Computed values

monoclinic In4 Si1 (P2<sub>1</sub>/m, monoclinic)
functional: DFT (r2SCAN)
magnetic moment: 0.00 μ_B/atom

(131) orthorhombic Mg2 O4 Si1 surface (Cmc2<sub>1</sub>, orthorhombic)
functional: DFT (r2SCAN)
γ<sub>surf</sub>: 0.93 J/m2

orthorhombic Br1 Fe1 O1 (Pca2<sub>1</sub>, orthorhombic)
functional: r2SCAN+U+rVV10
stabilization energy of the most stable spin configuration found, collinear or not, relative to the trial's own configuration: 8.7 meV per magnetic atom
energy gain of noncollinear order at fixed geometry: 6.3 meV per magnetic atom
spin-spin angle θ<sub>ij</sub> of the nearest noncollinear pair: 100 °
E(lowest collinear) − E(noncollinear): 8.7 meV per magnetic atom
noncoplanar energy gain ΔE vs. the lowest collinear or coplanar spin arrangement: 0.0 meV per magnetic atom
energy of the FM state above the lowest magnetic order (collinear or noncollinear): 206 meV per magnetic atom

triclinic Ir1 Ni2 O5 (P-1, triclinic)
functional: r2SCAN+U
remark: the magnetic order is undecided
magnetic moment: 0.12 μ_B/atom

orthorhombic Au1 O2 Sb1 (Ama2, orthorhombic)
functional: r2SCAN+rVV10
calculated electronic band gap: 2.10 eV

V3Zn2N (P4132), (210) surface
functional: DFT (r2SCAN)
γ<sub>surf</sub>: 2.70 J/m2

MgTiTe (I4/mmm)
functional: r2SCAN+rVV10
formation energy from the elements: -0.35 eV/atom

orthorhombic Ca1 La1 Ni1 (Cmcm, orthorhombic)
functional: DFT (r2SCAN)
elastic shear modulus: 11 GPa
tensile modulus: 29 GPa

trigonal Mo13 N20 V6 (P-31m, trigonal)
functional: DFT (r2SCAN)
remark: the magnetic order is undecided
magnetic moment: 0.04 μ_B/atom

triclinic Ge1 N2 S1 Si1 (P-1, triclinic)
functional: r2SCAN+rVV10
formation energy from the elements: -0.74 eV/atom

CrZrSe3F (C2/m)
functional: r2SCAN+rVV10
density ρ: 5.24 g cm⁻³
decomposition energy ΔE<sub>d</sub> (compound minus competing phases): 55 meV per atom
atomisation energy per atom: 4.85 eV/atom
DOS at E<sub>F</sub>: 0.12 per eV per atom

orthorhombic O6 Si1 Ti3 (P2<sub>1</sub>2<sub>1</sub>2<sub>1</sub>, orthorhombic)
functional: r2SCAN+U
cell volume per atom: 11.3 Å³ per atom

orthorhombic C2 Nb3 (Fddd, orthorhombic)
functional: PBEsol+DMFT at 600 K with a fixed double counting
proportion of states on the magnetic ions at the poorer edge of the DMFT band gap, defined as 0 if the gap is absent or set by a broad band: 0.00 %

tetragonal Fe1 Ge2 (I4/mcm, tetragonal), u: 5.9, double counting: fixed, bands: pbesol, kelvin: 600
functional: PBEsol+DMFT at 600 K with U = 5.9 eV and a fixed double counting
proportion of states on the magnetic ions at the poorer edge of the DMFT band gap, defined as 0 if the gap is absent or set by a broad band: 0.00 %

monoclinic AgO
functional: the RPA on the volume (on r2SCAN's orbitals)
RPA equilibrium volume: 13.50 Å³ per atom
lab value: volume = 13.33 Å³/atom (diffraction)

tetragonal Fe3 In1 Rh4 (P4/mmm, tetragonal)
functional: DFT (r2SCAN)
decomposition energy ΔE<sub>d</sub> (compound minus competing phases): 18 meV per atom
DOS at E<sub>F</sub>: 0.63 per eV per atom

monoclinic Cu1 Ge1 O3 (P2<sub>1</sub>/c, monoclinic)
functional: r2SCAN+U
density ρ: 5.98 g cm⁻³
decomposition energy ΔE<sub>d</sub> (compound minus competing phases): 61 meV per atom
lab value: Cu1 Ge1 O3 (Pmma): density = 5.1 g/cm³ (300 K)

orthorhombic Au1 Ga1 O5 Si1 (Cmcm, orthorhombic)
functional: DFT (r2SCAN)
cell volume per atom: 12.9 Å³ per atom

cubic ordered Hf<sub>0.125</sub>Ti<sub>0.875</sub> (Fm-3m, cubic)
functional: DFT (r2SCAN)
density ρ: 5.90 g cm⁻³
decomposition energy ΔE<sub>d</sub> (compound minus competing phases): 114 meV per atom
atomisation energy per atom: 4.79 eV/atom
DOS at E<sub>F</sub>: 1.48 per eV per atom

Nb3V2Mn7 (R3m), (01-15) surface
functional: DFT (r2SCAN)
γ<sub>surf</sub>: 2.38 J/m2

monoclinic Ca1 Ge1 Mn2 N4 (Pc, monoclinic)
functional: DFT (r2SCAN)
cell volume per atom: 11.3 Å³ per atom

SrSn2Sb2 (R-3m), (0001) surface
functional: r2SCAN+rVV10
ionisation energy: 3.80 eV

orthorhombic La1 Nb1 S4 (Pnna, orthorhombic)
functional: r2SCAN+rVV10
calculated electronic band gap: 1.07 eV

rhombohedral Co1 Mg1 P4 W2 (R3m, rhombohedral)
functional: r2SCAN+rVV10
density ρ: 7.86 g cm⁻³
decomposition energy ΔE<sub>d</sub> (compound minus competing phases): 93 meV per atom
atomisation energy per atom: 5.19 eV/atom
DOS at E<sub>F</sub>: 0.38 per eV per atom

cubic Al1 H1 Ni3 (Pm-3m, cubic)
functional: DFT (r2SCAN)
bulk modulus K: 206 GPa

monoclinic Bi1 O6 V2 (P2<sub>1</sub>/m, monoclinic)
functional: DFT (r2SCAN)
formation energy from the elements: -2.24 eV/atom

orthorhombic Hf1 O7 Ta2 (Pnma, orthorhombic)
functional: r2SCAN+rVV10
formation energy from the elements: -3.33 eV/atom

orthorhombic Cs1 F1 O5 Tc1 W1 (Imma, orthorhombic)
functional: r2SCAN+U
cell volume per atom: 15.4 Å³ per atom

trigonal Ba1 Sn2 (P-3m1, trigonal), start: HSE06
functional: G0W0@HSE06 with spin-orbit coupling
G₀W₀ margin of the topological class: 0.73 eV
E<sub>inv</sub> (G0W0, negative for inverted bands): -1.55 eV
lasting inversion energy from one-shot GW: -0.73 eV

tetragonal Bi1 In1 Nb3 (I4/mmm, tetragonal)
functional: r2SCAN+rVV10
calculated electronic band gap: 0.00 eV

monoclinic Sb4 Sr5 V1 (C2, monoclinic)
functional: DFT (r2SCAN)
density ρ: 4.83 g cm⁻³
decomposition energy ΔE<sub>d</sub> (compound minus competing phases): 64 meV per atom
atomisation energy per atom: 3.45 eV/atom

monoclinic Li2 Ni3 O5 (C2/m, monoclinic)
functional: r2SCAN+U
cell volume per atom: 8.5 Å³ per atom